Computed values

## PbZnBiCl in P-6m2, -1% biaxial strain in the (0001) plane
rev-vdW-DF2 results
a-axis lattice constant: 3.481 Å
lattice constant c: 20.79 Å
crystallographic density D_x: 7.870 g/cm3
average nearest-neighbour interatomic distance: 2.868 Å
minimum distance from Zn to its nearest neighbors: 2.331 Å
maximum first-shell bond length around zinc: 2.443 Å

## ordered Ta0.5Nb0.5W in C2/m, C2/m order with 67% unlike pairs
PBE results
density of states within about 0.4 eV of the Fermi energy: 0.701 states/eV per atom
total energy with respect to the P2/m-ordered phase: -3.597 meV/atom

## Ge3Si5 in R3m
HSE06 results
calculated min. direct gap: 1.702 eV

## ordered W0.5Mo0.5S0.5Se1.5 in P3m1
PBE+D3(BJ) results
volume per atom: 19.1 Å³ per atom

## hafnium(IV) oxide in P42/nmc
r²SCAN results
volume per atom: 10.9 Å³ per atom
experimental value: HfO2 (P21/c): volume = 11.53 Å³/atom (diffraction)

## ordered Hf0.5Zr0.5Se2 in P-3m1, +2.25% biaxial strain in the (0001) plane, other dimensions held
HSE06@PBE results
calculated min. direct gap: 1.910 eV

## InB5N6 in Amm2
HSE06@PBE results
calculated min. direct gap: 2.179 eV

## ReSSe in R3m
PBE+D3(BJ) results
volume per atom: 17.9 Å³ per atom

## face-centered cubic palladium, at 5 GPa
GFN1-xTB (tight binding) results
volume per atom: 15.3 Å³ per atom
experimental value: Pd (Fm-3m) at ambient pressure: volume = 14.71 Å³/atom (diffraction)

## MoSTe in R3m
PBE results
hole effective mass (harmonic mean over directions): 0.853 mₑ

## Cs2CuInBr6 in P4/mmm
PBEsol results
volume per atom: 30.9 Å³ per atom

## W3ZrSi5 in Cm
rev-vdW-DF2 results
density of states within about 0.2 eV of the Fermi energy: 0.397 states/eV per atom